Computed values

## beta-Ag2Te in P21/c
HSE03 results
theoretical VBM–CBM gap: 0.0 eV
measured: band gap = 0.06 eV

## LiOsO3 in R-3c, +3% biaxial strain in the (10-10) plane, other dimensions held
PBEsol results
mean NN distance: 1.960 Å
smallest first-neighbour distance of lithium: 1.972 Å
maximum distance from Li to its first-shell neighbors: 1.996 Å

## SiO2 (silicon dioxide) in Pna21, -0.8% strain applied along the [001] axis
optB88-vdW results
mean atomic volume: 13 A^3/atom
measured: unstrained SiO2 (P3221): volume = 12.56 Å³/atom (diffraction)

## Gd3CdAlS7 in P63
PBE+U results
net magnetization: 1.8 Bohr magnetons per atom

## Al2NP in P-4m2, on the lattice of Ga2NP
r2SCAN+SOC results
remark: doubtful
near-Fermi-level density of states (DOS, window half-width ≈ 0.2 eV): 0.048 states/eV per atom

## MnNiC2O6 in R-3
vdW-DF-cx results
largest local magnetic moment (spin contribution): 4.513 μB

## PdNiSi2 in P21, (010)-plane biaxial strain: +1%
PET-OMAD-S (machine-learned potential) results
mean atomic volume: 13 A^3/atom

## NbNF in Pmn21
r²SCAN results
formation energy per atom: -1.9 eV atom⁻¹

## Pd3Pt3GeSi2 in P-6
WC results
theoretical VBM–CBM gap: 0.0 eV

## Ga2TeSe, sheet
HSE06@PBE results
remark: doubtful
E_vac − E_CBM: 3.9 eV

## ErYAgCd in F-43m
PET-OMat-S (machine-learned potential) results
mean atomic volume: 25 A^3/atom

## ordered Zr0.5Ti0.5N in P4/mmm, (110)-plane biaxial strain: -0.5%
PBEsol results
lattice parameter a: 3.115 Å
c lattice constant: 4.378 Å
density ρ: 6.532 g/cc
mean NN distance: 2.189 Å
smallest first-neighbour distance of zirconium: 2.189 Å
maximum distance from Zr to its first-shell neighbors: 2.210 Å

## body-centered cubic titanium
RPBE results
near-Fermi-level density of states (DOS, window half-width ≈ 0.2 eV): 2.306 states/eV per atom
mean Fermi velocity ⟨vF⟩: 2.953 10⁵ m/s

## ordered Ge0.25Si0.75 in P3m1
GLLB-SC results
theoretical direct band gap: 0.855 eV

## Sn3ZnO4 in Amm2
PBE+D3(BJ) results
formation energy per atom: -1.3 eV atom⁻¹

## Na2O (disodium oxide) in Fm-3m, [001], [110] shear strain component = +4.5%
LDA results
electron effective mass m*: 0.33 m₀